Crystal & Space group & System & experiment & Theory & Volume per atom [A^3/atom] \\
\hline
wurtzite-stannite CdCu$_{2}$GeS$_{4}$ & #31 & biaxially strained by +1% in the (010) plane & unstrained CdCu2GeS4 (Pmn21): volume 19.85 Å³/atom (diffraction) & DFT-HSE06 & 20 \\
Zn$_{6}$AgBa & #123 & - & - & PET-OMat-S (machine-learned potential) & 21 \\
ZrHf$_{4}$N$_{4}$ & #87 & - & - & HISS & 13 \\
Al$_{3}$GaRh$_{4}$La$_{2}$ & #115 & - & - & DFT-HSE06 & 19 \\
Ag$_{2}$CsBr$_{3}$ & #63 & - & - & DFT-PBEsol & 33 \\
GeSiO$_{4}$ & #113 & biaxially strained by +1.6% in the (001) plane & - & rigid-ion Morse (force field) & 9 \\
CuLiK$_{4}$AsP & #8 & - & - & DFT-PBEsol & 27 \\
Al$_{7}$Cd$_{2}$Y$_{3}$ & #166 & - & - & PET-MAD-S 1.6 (machine-learned potential) & 20 \\